Calculated properties

Compound	Space group	Case	Functional	Mean atomic volume [Å^3/atom]	lab value
SrNbO3	Cmcm	at a pressure of 5 GPa	DFT (PBE)	12.6	SrNbO3 (Pnma) at ambient pressure: volume 13.07 Å³/atom (diffraction)
Ag5CuSn2	Pmm2	ε_[100] = -3%, uniaxial	DFT (PBEsol)	17.4	-
osbornite (titanium nitride)	-	ε_[111] = -3.6%, uniaxial	TPSS	9.4	unstrained TiN (Fm-3m): volume 9.51 Å³/atom (diffraction)
LiNbO3-type zinc metastannate	R3c	-	TPSS	11.5	-
LaPbAlNbO6	F-43m	-	DFT (r2SCAN)	12.1	-
NiAs-type SnCu	P63/mmc	-	DFT (PBEsol)	18.3	volume 19.33 Å³/atom (diffraction)
hexagonal hafnium diboride	-	ε_[0001] = -1.5%, uniaxial	DFT (PBE)	9.9	unstrained HfB2 (P6/mmm): volume 9.90 Å³/atom (diffraction)
Pb2GaVO6	P4/mmm	-	PET-MAD-S 1.6 (machine-learned potential)	11.7	-
Bi	Pmma	started as Pmma	DFT (PBEsol)	33.2	Bi (R-3m): volume 35.39 Å³/atom (diffraction)
wurtzite SiGe	P63mc	-2% uniaxial strain along [1-100]	PET-MAD-S 1.6 (machine-learned potential)	21.2	-
TiAgTeSe	R3m	at a pressure of 8 GPa	PET-OMat-S (machine-learned potential)	20.1	-
AlBi2FeO6	R3	-	DFT (PBEsol)	11.7	-